When CrMnO8Sb2 (space group #65) (T = 300 K) is calculated with r2SCAN+U, the lattice thermal conductivity κL in the a direction is 27 W m-1 K-1, the κL,b is 17 W m-1 K-1 and the κL,c is 39 W m-1 K-1.
We ran r2SCAN+U and HSE06 on corkite (Fe3H6O14PPbS) and found that its frequency of the strongest IR mode is 3239 1/cm, its band strength A of the most intense IR absorption is 4752 km/mol, its total IR intensity is 26557 km/mol and its highest longitudinal-optic (LO) polar mode frequency is 3548 1/cm.
We ran r2SCAN on Y2SiO5 (space group Pnma) and found that its mean atomic volume is 12.4 Å3/atom. Experiment gives Y2SiO5 (C2/c) a volume of 13.32 Å³/atom (diffraction).
We ran r2SCAN on C4HfZr3 (space group #221) and found that its one-dimensional rms displacement of Hf atoms at 298 K is 0.048 Å, its one-dimensional rms displacement of Zr atoms at 298 K is 0.048 Å and its one-dimensional rms displacement of C atoms at 298 K is 0.060 Å.
We ran r2SCAN+U and HSE06 on Cr4CuSe8Ti (space group #216) (remark: signs depend on the cell's orientation) and found that its piezoelectric stress constant (e14) is 0.26 C/m².
We ran r2SCAN on As 3d core electrons in CuPt-ordered AlAs2Ga (reference: arsenic, in space group 166) and found that its VBM-referenced binding energy (BE) is 40.19 eV, its core-level shift (CLS) is -1.51 eV, its initial-state contribution to the binding energy shift is -1.95 eV and its final-state part of the XPS binding energy shift is 0.44 eV.
We ran r2SCAN+U on CoO (space group #166) (T = 600 K) and found that its lattice contribution to the thermal conductivity is 9.1 W m-1 K-1, its κ_lat without phonon-isotope scattering is 9.1 W m-1 K-1, its lattice thermal conductivity at a crystallite size of 100 nm is 6.9 W m-1 K-1, its lattice thermal diffusivity is 2.2 mm²/s, its heat capacity at constant volume (Cv) is 4.08 MJ/(m³ K) and its mode-heat-capacity-weighted average anharmonic linewidth as a percentage of frequency is 5.9.
We ran r2SCAN on Hf3O8Sn (space group #3) and found that its average on-site force constant of Hf is 366 N/m, its average on-site force constant of Sn is 404 N/m and its average on-site force constant of O is 222 N/m.
When CuSScSe2Sr (space group #63) is calculated with r2SCAN, the highest longitudinal-optic (LO) polar mode frequency is 309 1/cm.
When Br2V (space group #164) is calculated with r2SCAN+U+rVV10 (remark: without LO-TO splitting), the highest-frequency Γ mode without LO–TO splitting is 258 1/cm.
When the Cl 2p core level of Pb5As3O9Cl (space group P63/m) (reference: BiOCl, in space group 129) is calculated with r2SCAN, the VBM-referenced binding energy (BE) is 196.03 eV, the core-level shift (CLS) is 0.53 eV, the initial-state contribution to the binding energy shift is 0.46 eV and the final-state part of the XPS binding energy shift is 0.07 eV.
We ran r2SCAN on OZn (space group #156) and found that its highest longitudinal-optic (LO) polar mode frequency is 564 1/cm. When OZn (wurtzite, P63mc) is measured, the zone-centre LO phonon is 574 cm⁻¹ (A1, bulk, Raman).
We ran HSE06 + SOC on Ag6SiO4(SO4) (space group I41/amd) and found that its ratio of electrical conductivity to relaxation time at 600 K without doping is 0.00064 ×10¹⁸ per Ω m s and its ratio of electrical conductivity to relaxation time at 900 K without doping is 0.021 ×10¹⁸ per Ω m s.
We ran r2SCAN + SOC on free holes in AgAsSr (space group #194) (remark: The undoped crystal's own electrons and holes change the coefficient by 10 μV/K or more up to 10¹⁸ per cm³ at 300 K, up to 10¹⁹ at 600 K and up to 10¹⁹ at 900 K, and the second set's often at heavier doping and lower temperature too. Those values, of which some even have their sign reversed, hang on the gap, and on giving electrons and holes the same relaxation time. r2SCAN usually makes a gap too narrow. HSE06 gives these bands a gap of 0.32 eV) and found that its maximum S²σ/τ at 300 K is 4.5 ×10¹⁰ W/(m K² s), its maximum S²σ/τ at 600 K is 13 ×10¹⁰ W/(m K² s) and its maximum S²σ/τ at 900 K is 23 ×10¹⁰ W/(m K² s).
We ran r2SCAN + SOC on free holes in O2Si (space group #148) (remark: The holes are so heavy that they may hop rather than move in bands, which the calculation assumes) and found that its thermopower S with 1e+18 carriers/cm³ at 300 K is 756 μV K⁻¹, its thermopower S with 1e+19 carriers/cm³ at 300 K is 558 μV K⁻¹, its thermopower S with 1e+20 carriers/cm³ at 300 K is 360 μV K⁻¹ and its thermopower S with 1e+21 carriers/cm³ at 300 K is 159 μV K⁻¹.
When free holes in hexagonal BRh is calculated with r2SCAN + SOC (remark: The undoped crystal's own electrons and holes change the coefficient by 10 μV/K or more up to 10²¹ per cm³ at 300 K, up to 10²¹ at 600 K and up to 10²¹ at 900 K, and the second set's often at heavier doping and lower temperature too. Those values hang on the overlap, and on giving electrons and holes the same relaxation time. r2SCAN can close a real gap. HSE06 gives these bands no gap), the thermopower S with 1e+18 carriers/cm³ at 300 K is 0 μV K⁻¹, the thermopower S with 1e+19 carriers/cm³ at 300 K is 0 μV K⁻¹, the thermopower S with 1e+20 carriers/cm³ at 300 K is 0 μV K⁻¹ and the thermopower S with 1e+21 carriers/cm³ at 300 K is 0 μV K⁻¹.
When S6V5 (space group #163) (T = 600 K) is calculated with r2SCAN, the lattice contribution to the thermal conductivity is 4.8 W m-1 K-1, the κ_lat without phonon-isotope scattering is 4.8 W m-1 K-1, the lattice thermal conductivity at a crystallite size of 100 nm is 3.5 W m-1 K-1, the lattice thermal diffusivity is 1.9 mm²/s, the heat capacity at constant volume (Cv) is 2.45 MJ/(m³ K) and the mode-heat-capacity-weighted average anharmonic linewidth as a percentage of frequency is 1.9.
When free holes in NbO4Sc (space group #30) is calculated with r2SCAN + SOC (remark: The holes are so heavy that they may hop rather than move in bands, which the calculation assumes), the thermopower S with 1e+18 carriers/cm³ at 600 K is 840 μV K⁻¹, the thermopower S with 1e+19 carriers/cm³ at 600 K is 642 μV K⁻¹, the thermopower S with 1e+20 carriers/cm³ at 600 K is 444 μV K⁻¹ and the thermopower S with 1e+21 carriers/cm³ at 600 K is 248 μV K⁻¹.
We ran r2SCAN+U on CoAsO4 (space group I41md) (at 300 K) and found that its lattice contribution to the thermal conductivity is 38 W m-1 K-1, its κ_lat without phonon-isotope scattering is 38 W m-1 K-1, its lattice thermal conductivity at a crystallite size of 100 nm is 20 W m-1 K-1, its lattice thermal diffusivity is 12 mm²/s, its heat capacity at constant volume (Cv) is 3.05 MJ/(m³ K) and its mode-heat-capacity-weighted average anharmonic linewidth as a percentage of frequency is 0.60.
When Ba4Cu2O7 (space group P21/c) is calculated with r2SCAN, the root-mean-square displacement of barium atoms along a at 298 K is 0.077 Å, the √⟨u_b²⟩ of Ba at 298 K is 0.085 Å, the root mean square atomic displacement (Ba, ∥ c, 298 K) is 0.084 Å, the root-mean-square displacement of copper atoms along a at 298 K is 0.069 Å, the √⟨u_b²⟩ of Cu at 298 K is 0.074 Å and the root mean square atomic displacement (Cu, ∥ c, 298 K) is 0.076 Å.
When O11Sr4Zr4 (space group #6) is calculated with r2SCAN (remark: may be too low, without LO-TO splitting), the high-frequency edge of the phonon DOS is 779 1/cm.
We ran r2SCAN on Mg6O8Si (space group #225) and found that its mean atomic volume is 9.6 Å3/atom.
We ran r2SCAN on Ga12Lu4Pd (space group #229) and found that its plasma energy ħω_p is 3.5 eV, its ⟨v_F²⟩^(1/2) is 0.68 ×10⁶ m/s, its logarithmic moment ωln of the Eliashberg function is 13 meV, its λ-weighted rms phonon frequency √⟨ω²⟩ is 16 meV, its product λ⟨ω²⟩ of electron-phonon coupling strength and mean-square phonon energy is 68 meV² and its λ-weighted median phonon energy is 14 meV.
When electrons as charge carriers in BrInO (space group #59) is calculated with HSE06 + SOC, the maximum S²σ/τ at 300 K is 2.2 ×10¹⁰ W/(m K² s), the maximum S²σ/τ at 600 K is 6.0 ×10¹⁰ W/(m K² s) and the maximum S²σ/τ at 900 K is 11 ×10¹⁰ W/(m K² s).
When quadruple perovskite Cu3NaO12Ru4 is calculated with r2SCAN, the formation energy from the elements is -1.13 eV per atom.
When CaCu3Fe2O12Sb2 (space group #201) is calculated with r2SCAN+U, the hull distance is 21 meV/atom, the D_calc is 6.11 g cm⁻³ and the formation enthalpy with spin-orbit coupling is -1.630 eV per atom.
We ran r2SCAN + SOC on free holes in Bi2CaO4 (space group #74) and found that its thermopower S with 1e+18 carriers/cm³ at 900 K is 742 μV K⁻¹, its thermopower S with 1e+19 carriers/cm³ at 900 K is 547 μV K⁻¹, its thermopower S with 1e+20 carriers/cm³ at 900 K is 349 μV K⁻¹ and its thermopower S with 1e+21 carriers/cm³ at 900 K is 154 μV K⁻¹.
We ran r2SCAN+U on Ni(VO)2(PO4)2 (space group P21/c) (at 300 K) and found that its Λ_median of heat-carrying phonons is 42 nm, its median vg of heat-carrying phonons is 3.6 km/s and its median relaxation time τ of the heat carriers is 10 ps.
We ran r2SCAN+rVV10 on Nb2S9 (space group P-1) (at 300 K) and found that its single-grain lattice thermal conductivity κl (a axis, 100 nm grain) is 1.9 W m-1 K-1, its intragrain lattice thermal conductivity along b for a grain size of 100 nm is 1.5 W m-1 K-1 and its lattice contribution to the thermal conductivity along c within one grain of size 100 nm is 1.6 W m-1 K-1.
When GeO9Rb2Si3 (space group #176) is calculated with r2SCAN, the mean atomic volume is 13.1 Å3/atom.
When Ag2BeGeS4 (space group #82) (T = 300 K) is calculated with r2SCAN, the lattice contribution to the thermal conductivity is 1.1 W m-1 K-1, the κ_lat without phonon-isotope scattering is 1.1 W m-1 K-1, the lattice thermal conductivity at a crystallite size of 100 nm is 0.88 W m-1 K-1, the lattice thermal diffusivity is 0.60 mm²/s, the heat capacity at constant volume (Cv) is 1.84 MJ/(m³ K) and the mode-heat-capacity-weighted average anharmonic linewidth as a percentage of frequency is 3.5.
When Ca2MgCrN4 (space group Pmn21) is calculated with r2SCAN, the hole Fröhlich coupling constant is 2.15, the Eb (hole polaron) is 154 meV, the effective mass of the hole polaron is 3.2 m_0 and the average ħω_LO is 69 meV.